Calculated properties

When InGaP2 [P3m1, No. 156] is calculated with DFT (PBE), the lattice parameter a is 4.042 Å, the unit-cell parameter c is 13.36 Å, the density is 4.333 g/cm^3, the mean distance to the closest neighbouring atom is 2.450 Å, the minimum distance from In to its nearest neighbors is 2.522 Å and the longest In bond length in the first coordination shell is 2.581 Å.
When GeSi6C6Sn [R3m, No. 160] (+2% uniaxial strain along [11-20]) is calculated with DFT (PBE), the lattice parameter a is 3.232 Å, the unit-cell parameter c is 57.84 Å, the density is 4.065 g/cm^3, the mean distance to the closest neighbouring atom is 1.945 Å, the minimum distance from Si to its nearest neighbors is 1.846 Å and the longest Si bond length in the first coordination shell is 1.979 Å.
When hexagonal sodium antimonide is calculated with DFT (PBEsol), the lattice parameter a is 5.319 Å, the unit-cell parameter c is 9.460 Å, the density is 2.733 g/cm^3 and the mean distance to the closest neighbouring atom is 3.108 Å. Experiment gives Na3Sb (P63/mmc) a = 5.366, c = 9.515 Å (hexagonal) and a density of 2.68 g/cm³ (hexagonal, calculated from X-ray cell).
When lanthanum ditelluride [P4/nmm, No. 129] is calculated with r2SCAN+D3(BJ), the lattice parameter a is 4.546 Å, the unit-cell parameter c is 9.211 Å, the density is 6.875 g/cm^3, the mean distance to the closest neighbouring atom is 3.283 Å and the shortest La–X distance (X any atom) is 3.317 Å. When LaTe2 (P4/nmm) is measured, a = 4.556, c = 9.176 Å (diffraction) and the density is 6.82 g/cm³ (Fe2As structure).
When Fe3Co3Ga2C [P4mm, No. 99] is calculated with DFT (PBE), the lattice parameter a is 3.769 Å, the unit-cell parameter c is 7.146 Å, the density is 8.108 g/cm^3, the mean distance to the closest neighbouring atom is 2.183 Å, the minimum distance from Co to its nearest neighbors is 1.885 Å and the longest Co bond length in the first coordination shell is 1.886 Å.
We ran DFT (PBEsol) on MgZnGaAl3O8 [R3m] (+0.8% biaxial strain in the (0001) plane) and found that its lattice parameter a is 5.799 Å, its unit-cell parameter c is 14.19 Å, its density is 4.439 g/cm^3, its mean distance to the closest neighbouring atom is 1.937 Å, its minimum distance from O to its nearest neighbors is 1.921 Å and its longest O bond length in the first coordination shell is 1.994 Å.
When GdPrReB2 [Pnma, No. 62] is calculated with PBE+U, the lattice parameter a is 7.060 Å, the unit-cell edge length b is 5.379 Å and the unit-cell parameter c is 10.42 Å.
When K2BaSi4 [Ima2, No. 46] is calculated with DFT (PBE), the lattice parameter a is 10.03 Å, the unit-cell edge length b is 19.20 Å, the unit-cell parameter c is 8.975 Å, the density is 2.520 g/cm^3, the mean distance to the closest neighbouring atom is 2.805 Å and the minimum distance from Si to its nearest neighbors is 2.405 Å.
We ran PBE+D3(BJ) on WSeTe [P-6m2, No. 187] and found that its lattice parameter a is 3.385 Å, its unit-cell parameter c is 13.28 Å, its density is 9.841 g/cm^3 and its mean distance to the closest neighbouring atom is 2.631 Å.
When Ti2NbN3 [P-3m1, No. 164] is calculated with DFT (PBEsol), the lattice parameter a is 3.008 Å, the unit-cell parameter c is 7.434 Å, the density is 6.576 g/cm^3, the mean distance to the closest neighbouring atom is 2.116 Å, the minimum distance from N to its nearest neighbors is 2.098 Å and the longest N bond length in the first coordination shell is 2.185 Å.
We ran PBE+U on EuPdSb [Pnma, No. 62] and found that its lattice parameter a is 7.728 Å, its unit-cell edge length b is 4.751 Å and its unit-cell parameter c is 8.068 Å. Experimentally, it has a = 7.625 Å (X-ray diffraction, on the paper's own axes).
When TaVO5 [I4mm, No. 107] is calculated with DFT (PBE), the lattice parameter a is 5.137 Å, the unit-cell parameter c is 9.216 Å, the density is 4.259 g/cm^3 and the mean distance to the closest neighbouring atom is 1.814 Å.
When Eu2Ni3Al5 [Ibam, No. 72] is calculated with PBE+U, the lattice parameter a is 10.25 Å, the unit-cell edge length b is 12.47 Å and the unit-cell parameter c is 5.634 Å.
When germanium monosulfide [R3m, No. 160] (-0.75% biaxial strain in the (0001) plane) is calculated with DFT-LDA, the lattice parameter a is 3.709 Å, the unit-cell parameter c is 9.439 Å, the density is 4.639 g/cm^3, the mean distance to the closest neighbouring atom is 2.534 Å, the minimum distance from S to its nearest neighbors is 2.534 Å and the longest S bond length in the first coordination shell is 2.792 Å. Measurements on unstrained GeS (amorphous) find a density of 3.31 g/cm³ (freshly precipitated powder).
When tantalum(V) oxide [Cmmm, No. 65] (+2% biaxial strain in the (100) plane) is calculated with DFT (PBE), the lattice parameter a is 3.819 Å, the unit-cell edge length b is 13.41 Å, the unit-cell parameter c is 3.969 Å, the density is 7.220 g/cm^3, the mean distance to the closest neighbouring atom is 1.963 Å and the minimum distance from O to its nearest neighbors is 1.927 Å. Measurements on unstrained Ta2O5 (phase not stated) find a density of 8.2 g/cm³ (given as specific gravity).
We ran DFT (PBEsol) on TaNb2N3 [P3m1, No. 156] and found that its lattice parameter a is 3.143 Å, its unit-cell parameter c is 18.01 Å, its density is 8.811 g/cm^3 and its mean distance to the closest neighbouring atom is 1.971 Å.
We ran DFT (PBE) on YGaAlN3 [Cm, No. 8] and found that its lattice parameter a is 5.860 Å, its unit-cell edge length b is 10.26 Å, its unit-cell parameter c is 5.229 Å, its density is 4.809 g/cm^3, its mean distance to the closest neighbouring atom is 1.981 Å and its lattice angle β of the conventional cell is 90.09 °.
When Mn3Co3Pt2 [P4mm] (+1% biaxial strain in the (001) plane) is calculated with DFT (PBE) (remark: not the ground state), the lattice parameter a is 3.823 Å, the unit-cell parameter c is 7.356 Å, the density is 11.30 g/cm^3, the mean distance to the closest neighbouring atom is 2.575 Å, the minimum distance from Mn to its nearest neighbors is 2.586 Å and the longest Mn bond length in the first coordination shell is 2.820 Å.
We ran r2SCAN meta-GGA on MgZnSn4O10 [Amm2, No. 38] (-2% biaxial strain in the (001) plane) and found that its lattice parameter a is 10.05 Å, its unit-cell edge length b is 3.866 Å, its unit-cell parameter c is 10.51 Å, its density is 5.896 g/cm^3, its mean distance to the closest neighbouring atom is 2.003 Å and its minimum distance from Zn to its nearest neighbors is 1.954 Å.
When cubic Laves phase CaPd2 (at 1.5 GPa) is calculated with DFT (PBE), the lattice parameter a is 7.701 Å, the density is 7.357 g/cm^3, the mean distance to the closest neighbouring atom is 2.879 Å, the minimum distance from Ca to its nearest neighbors is 3.193 Å, the longest Ca bond length in the first coordination shell is 3.335 Å and the relative volume variation is -1.528 %. Measurements on CaPd2 (C15, Fd-3m) at ambient pressure find a = 7.652 Å.
When WZ indium(III) arsenide (-1.5% biaxial strain in the (0001) plane) is calculated with DFT (PBE), the lattice parameter a is 4.291 Å, the unit-cell parameter c is 7.214 Å, the density is 5.477 g/cm^3, the mean distance to the closest neighbouring atom is 2.647 Å, the minimum distance from In to its nearest neighbors is 2.647 Å and the longest In bond length in the first coordination shell is 2.674 Å. When unstrained InAs (cubic, F-43m) is measured, the density is 5.667 g/cm³ (300 K). When unstrained InAs (wurtzite, P63mc) is measured, a = 4.274 Å.
When monoclinic nickel diphosphide (-0.8% biaxial strain in the (100) plane) is calculated with DFT (PBEsol), the lattice parameter a is 6.364 Å, the unit-cell edge length b is 5.521 Å, the unit-cell parameter c is 5.533 Å, the density is 4.737 g/cm^3, the mean distance to the closest neighbouring atom is 2.163 Å and the minimum distance from P to its nearest neighbors is 2.163 Å. Measurements on NiP2 (C2/c) find a = 6.374, b = 5.616, c = 5.629 Å (single crystal, 100 K, single-crystal X-ray diffraction, on the paper's own axes). Measurements on unstrained NiP2 (C2/c) find a density of 4.62 g/cm³.
We ran DFT (PBEsol) on Ga4PAs2Sb [Pmm2] and found that its lattice parameter a is 4.046 Å, its unit-cell edge length b is 4.047 Å, its unit-cell parameter c is 11.41 Å, its density is 5.167 g/cm^3 and its mean distance to the closest neighbouring atom is 2.454 Å.
We ran DFT (PBEsol) on Rb2Au2Zr2PN3 [Fmm2, No. 42] and found that its lattice parameter a is 7.064 Å, its unit-cell edge length b is 8.630 Å, its unit-cell parameter c is 16.37 Å, its density is 5.460 g/cm^3 and its mean distance to the closest neighbouring atom is 2.223 Å.
We ran r2SCAN meta-GGA on In4Al2N4AsP [Cm] (+3% uniaxial strain along [010]) and found that its lattice parameter a is 13.11 Å, its unit-cell edge length b is 3.805 Å, its unit-cell parameter c is 8.705 Å, its density is 5.370 g/cm^3, its mean distance to the closest neighbouring atom is 2.093 Å and its minimum distance from As to its nearest neighbors is 2.371 Å.
When Eu2SmRu6Sn5 [Immm, No. 71] is calculated with PBE+U, the lattice parameter a is 4.589 Å, the unit-cell edge length b is 9.918 Å and the unit-cell parameter c is 13.07 Å.
When Ru2Cl5Br [Amm2, No. 38] (+3% biaxial strain in the (001) plane) is calculated with PBE+D3(BJ), the lattice parameter a is 5.824 Å, the unit-cell edge length b is 10.85 Å, the unit-cell parameter c is 6.103 Å, the density is 3.957 g/cm^3, the mean distance to the closest neighbouring atom is 2.381 Å and the minimum distance from Br to its nearest neighbors is 2.486 Å.
We ran PBE+D3(BJ) on AuGaCl4 [C2/m] (at 2 GPa) (remark: doubtful) and found that its lattice parameter a is 11.80 Å, its unit-cell edge length b is 3.553 Å, its unit-cell parameter c is 6.903 Å, its mean distance to the closest neighbouring atom is 2.274 Å, its minimum distance from Cl to its nearest neighbors is 2.198 Å and its longest Cl bond length in the first coordination shell is 2.540 Å.
We ran DFT (PBE) on Nb3AlC2 [P63/mmc, No. 194] and found that its lattice parameter a is 3.123 Å, its unit-cell parameter c is 19.19 Å, its density is 6.755 g/cm^3 and its mean distance to the closest neighbouring atom is 2.306 Å.
We ran DFT (PBEsol) on MgCdTe2 [P3m1, No. 156] (-0.75% biaxial strain in the (0001) plane) and found that its lattice parameter a is 4.541 Å, its unit-cell parameter c is 7.510 Å, its density is 4.852 g/cm^3, its mean distance to the closest neighbouring atom is 2.788 Å, its minimum distance from Mg to its nearest neighbors is 2.777 Å and its longest Mg bond length in the first coordination shell is 2.795 Å.
We ran DFT (PBE) on MgHfSi2O7 [C2, No. 5] (-3% uniaxial strain along [010]) and found that its lattice parameter a is 6.599 Å, its unit-cell edge length b is 8.238 Å, its unit-cell parameter c is 4.809 Å, its density is 4.842 g/cm^3, its mean distance to the closest neighbouring atom is 1.712 Å and its minimum distance from Hf to its nearest neighbors is 2.027 Å.
We ran DFT (PBEsol) on Tl [P63/mmc] and found that its lattice parameter a is 3.511 Å, its unit-cell parameter c is 5.379 Å, its density is 11.82 g/cm^3 and its mean distance to the closest neighbouring atom is 3.368 Å. In experiments on Tl (P63/mmc), a = 3.456 Å (α hexagonal) and the density is 11.85 g/cm³ (α, hexagonal, 293 K).